Calculated properties

BEEF-vdW gives rhombohedral InGeTe2 (space group No. 166) ((0001) in-plane biaxial strain of +1.5%) an atomic volume of 30.6 A^3/atom.
HSE06 predicts that monoclinic potassium hexabromohafnate (K2HfBr6) (space group No. 12) (remark: doubtful) has a direction-averaged hole mass mh (harmonic mean) of 1.527 m0.
r2SCAN+rVV10 gives tetragonal TiMoN2 (space group No. 141) (at the lattice parameters of TiNbN2) a DOS within ~0.2 eV of EF of 0.625 states/eV per atom.
PBEsol predicts that orthorhombic TiGeSi2O8 (space group No. 71) ((001) in-plane biaxial strain of -1.6%) has a lowest optical-branch frequency at the BZ center (negative for an imaginary mode) of 104.3 cm-1, a ⟨ε∞⟩ of 4.743 and a polarization-averaged long-wavelength refractive index of 2.178.
HSE06 gives tetragonal HfSnO4 (space group No. 119) a computed band gap of 4.88 eV.
HSE06 predicts that SnBiO2Br (space group I4mm) has a CBM effective mass of 0.29 m0.
PET-MAD-S 1.6 (machine-learned potential) predicts that hexagonal La3CdAl3Ge2 (space group No. 189) (remark: without LO-TO splitting) has a highest phonon wavenumber at q = 0 (without LO–TO splitting) of 223 cm-1.
N12 predicts that pyrite-type tin dioxide (space group No. 205) (+1% [111] uniaxial strain) has an atomic volume of 11.0 A^3/atom. Experiment gives unstrained SnO2 (P42/mnm) a volume of 11.91 Å³/atom (diffraction).
PBEsol predicts that ScPt5S (space group P4/mmm) has a DOS within ~0.2 eV of EF of 0.414 states/eV per atom, a VRH shear modulus G of 56.20 GPa, a modulus of elasticity (Hill average) of 154.4 GPa, an elastic stiffness constant C11 of 271.0 GPa, an elastic stiffness constant C12 of 199.4 GPa and an elastic stiffness constant C13 of 160.1 GPa.
PBEsol gives hexagonal CsCaCO3F (space group No. 187) (at the lattice parameters of CsSrCO3F) a lowest optical-branch frequency at the BZ center (negative for an imaginary mode) of -141.4 cm-1, a ⟨ε∞⟩ of 2.597, a polarization-averaged long-wavelength refractive index of 1.612 and an optical birefringence (extraordinary minus ordinary) of -0.119.
HSE06 predicts that BC8 silicon has an atomic volume of 18.1 A^3/atom. Experiment gives it a volume of 18.26 Å³/atom (diffraction).
PBEsol gives hexagonal Ni2Co3Pd (space group No. 187) (-1.5% biaxial strain in (11-20), no Poisson relaxation) (remark: without LO-TO splitting) a highest phonon wavenumber at q = 0 (without LO–TO splitting) of 328 cm-1.
r2SCAN gives In7As4Sb3 (space group R3m) (remark: without LO-TO splitting) a highest phonon wavenumber at q = 0 (without LO–TO splitting) of 215 cm-1.
MVS gives rhombohedral PtNi3O6 (space group No. 146) ((0001) in-plane biaxial strain of +2%) a magnetic moment of 0.00 μ_B/atom.
EAM (force field) predicts that monoclinic CoPt2Ni (space group No. 10) (remark: without LO-TO splitting) has a highest phonon wavenumber at q = 0 (without LO–TO splitting) of 254 cm-1.
r2SCAN+rVV10 predicts that rhombohedral Al7P2As3Sb2 (space group No. 160) has an atomic volume of 23.8 A^3/atom.